First-principles data

L12 Fe3Pt [Pm-3m] (-1.5% biaxial strain in the (111) plane) was studied in SCAN, where its magnetic moment equals 2.32 μB per atom. When unstrained Fe0.75Pt0.25 (Pm-3m) is measured, the saturation moment per atom is 2.15 μB. trigonal nickel gallate (NiGa2O4) [#164] was studied in TASK, where its magnetic moment equals 0.29 μB per atom. NiPd3Co4 [C222] was studied in r2SCAN, where its magnetic moment equals 1.20 μB per atom. Within PBEsol, cubic Nd3SiN [#221] is found to have a magnetic moment of 2.16 μB per atom. cubic MgAu2Ce [#225] was studied in PBEsol+SOC, where its magnetic moment equals 0.12 μB per atom. orthorhombic Co4La2Ge3As [#38] (at the lattice parameters of La2Co4Sb3As) was studied in HSE06 (remark: doubtful: it relaxed to a cell whose proportions differ from the given one's by over 8%), where its magnetic moment equals 0.77 μB per atom. Within r2SCAN, cubic InNi3 [#221] (under uniaxial strain of +2% in the [110] direction) is found to have a magnetic moment of 0.24 μB per atom. Within PBEsol, hexagonal PdCo3Ni2 [#187] ((11-20) in-plane biaxial strain of -1%) is found to have a magnetic moment of 1.14 μB per atom. Within r²SCAN+SOC, tetragonal Al3CoCr2 [#123] (remark: not the ground state) is found to have a magnetic moment of 1.06 μB per atom. Sc2CrS4 [C2/m] was studied in r2SCAN, where its magnetic moment equals 0.57 μB per atom. Within PBEsol+SOC, orthorhombic MnCu2SiSe2Te2 [#42] is found to have a magnetic moment of 0.62 μB per atom. Within BEEF-vdW, cubic Cr3TiN4 [#221] (remark: not the ground state) is found to have a magnetic moment of 1.00 μB per atom.